DFT results

Formula & Symmetry & System & Theory & Volume [Å³ per atom] & expt. \\
\hline
RhGe & P21/c & - & r2SCAN meta-GGA & 15.1 & RhGe (Pnma): volume 15.01 Å³/atom (diffraction) \\
NbRaO3 & Cmcm & without spin polarization & r2SCAN+rVV10 & 14.4 & - \\
Zr2CI2 & P-3m1 & - & r2SCAN+rVV10 & 22.9 & - \\
Al2GaSrLiN4 & P-1 & - & r2SCAN meta-GGA & 11.7 & - \\
CsPt3In5Ga & P-3m1 & - & r2SCAN+rVV10 & 26.4 & - \\
NiGeTeO6 & P42nm & - & HSE06 hybrid DFT & 10.2 & - \\
Ti4YSrBaRbO12 & P2/c & - & HSE06 hybrid DFT & 16.2 & - \\
PtGe3O8 & P2 & - & r2SCAN meta-GGA & 9.6 & - \\
Pd2Co & P4/nmm & - & r2SCAN meta-GGA & 13.7 & - \\
Ga4W & Im-3m & - & r2SCAN meta-GGA & 20.0 & - \\
Ta16Zn7AgO48 & C2/m & - & r2SCANh & 11.5 & - \\
Y4SiN4 & Cmcm & - & r2SCAN meta-GGA & 14.8 & - \\